DFT results

1. ordered WSe1.5Te0.5 [R3m]: LDA hole effective mass m_h* harmonically averaged over directions 0.989 m_e
2. Ti2Rh [I4/mmm], external pressure of 7.5 GPa: r²SCAN mean atomic volume 14.6 A^3/atom
3. Y4CdAuZn2 [Pmm2], +2.25% biaxial strain in the (100) plane: r²SCAN electronic DOS in a window of about ±0.2 eV centered on the Fermi energy 0.744 states/eV per atom, elastic strain energy 6.772 meV/atom, mean in-plane normal stress in the tension-positive convention 2.132 GPa
4. Zr3VCN3 [P4/mmm]: r²SCAN (remark: not the ground state) mass per unit volume 6.719 g/cm^3, ⟨d_NN⟩ 2.248 angstrom, length of lattice vector a 4.562 angstrom, c lattice constant 4.497 angstrom, average distance from the V site to its 6 nearest neighbors 2.270 angstrom
5. ZrWN2 [P-6]: PET-OMat-S (machine-learned potential) heat of formation -1.00 eV/atom
6. Sr3Sc2O7 [I4/mmm], (001) plane strained biaxially by +1.5%, remaining dimensions unchanged: SOGGA electronic DOS in a window of about ±0.4 eV centered on the Fermi energy 0.910 states/eV per atom, elastic strain energy 4.924 meV/atom, mean in-plane normal stress in the tension-positive convention 3.832 GPa
7. CoPd [Pmma], -1.5% isotropic strain within the (001) plane: PBEsol+DMFT largest lasting magnetic moment of any d shell in the paramagnetic regime 1.598 μB, largest instantaneous d-electron local moment 1.881 μB, mass enhancement factor 4.398
8. Y3Pt4As4 [Immm]: r²SCAN heat of formation -1.11 eV/atom
9. Y2CuZn4Ga3 [P-4m2]: SevenNet-0 (machine-learned potential) mean atomic volume 18.0 A^3/atom
10. HgMn2GeO6 [R3]: r²SCAN theoretical VBM–CBM gap 0.94 eV
11. Sn3GeO8 [Pmmm], +1% biaxial strain in the (010) plane, other dimensions held: r²SCAN hole effective mass m_h* harmonically averaged over directions 1.626 m_e, elastic strain energy 3.619 meV/atom, mean in-plane normal stress in the tension-positive convention 5.500 GPa
12. Au2AgIn [I4/mmm]: HSE06 Debye temperature Θ_D from the average sound velocity 144.7 K
13. H4MnAs3NS6 [R3], +2.25% isotropic strain within the (0001) plane: PET-OMat-S (machine-learned potential) mean atomic volume 19.1 A^3/atom [expt.: unstrained H4MnAs3NS6 (R3): volume = 17.63 Å³/atom (93 K, diffraction)]
14. Ti3VAu2 [Cm]: PBEsol mean atomic volume 15.9 A^3/atom
15. A15 V3Ge, +1.12% [001]/[110] shear strain: PBEsol electronic DOS in a window of about ±0.2 eV centered on the Fermi energy 1.545 states/eV per atom, elastic strain energy 0.005 meV/atom, τ 0.334 GPa
16. Fe3CoPt2 [P2/m]: PET-OMat-S (machine-learned potential) mean atomic volume 13.2 A^3/atom
17. In6N4PAs [P3m1]: r²SCAN mean atomic volume 19.0 A^3/atom
18. La2AgN2O [C2/m]: PBEsol heat of formation -1.34 eV/atom
19. FePt4AgGa2 [P4/mmm]: SCAN+rVV10 (remark: not the ground state; doubtful: it includes the strain energy of another functional's geometry) heat of formation -0.46 eV/atom
20. high quartz (silica): PBEsol theoretical VBM–CBM gap 5.47 eV [expt.: SiO2 (phase not stated): band gap = 8.95 eV]
21. La2IrGe [P21/m]: PBEsol mean atomic volume 24.8 A^3/atom
22. Si (silicon) [C2/m], +1.2% isotropic strain within the (010) plane: GW (G0W0 from PBE) theoretical E_g (direct) 1.287 eV [expt.: unstrained Si (Fd-3m): smallest direct gap = 3.4 eV (300 K)]
23. LiBa4Ta3O12 [Im-3m]: PBEsol theoretical VBM–CBM gap 2.82 eV
24. C4H20B4Cl2N2O6 [P-1], external pressure of 0.5 GPa: HSE06+D3 theoretical VBM–CBM gap 5.40 eV
25. Ti2MnRh2AuGa2 [P-4m2]: r²SCAN theoretical VBM–CBM gap 0.00 eV
26. Sr4CdS5 [I4/mmm]: PBEsol lowest zone-center optical phonon frequency (negative if imaginary) -79.54 cm⁻¹, orientationally averaged electronic relative permittivity ε_r,∞ 5.771, direction-averaged n(0) 2.402
27. C6H10Cl4N4Pd [P-1]: rVV10 theoretical VBM–CBM gap 1.66 eV
28. LaAu6Si2 [P4/mmm]: SCAN+rVV10 (remark: doubtful: it relaxed to a cell whose proportions differ from the given one's by over 8%) heat of formation -0.49 eV/atom
29. SiS2 (silicon disulfide) [C2/m]: LDA mean atomic volume 16.4 A^3/atom [expt.: SiS2 (I-42d): volume = 21.34 Å³/atom (diffraction)]
30. zinc-blende CdS [F-43m]: r2SCAN+D4 hole effective mass m_h* harmonically averaged over directions 0.352 m_e [expt.: CdS (wurtzite, zincblende): hole mass = 0.8 m_e (300 K)]
31. La5Si4 [C2/m]: r²SCAN mean atomic volume 27.1 A^3/atom [expt.: La5Si4 (P41212): volume = 27.78 Å³/atom (diffraction)]
32. RuPt2CoGe2 [P-6m2]: HSE06 (remark: doubtful: it includes the strain energy of another functional's geometry) heat of formation -0.08 eV/atom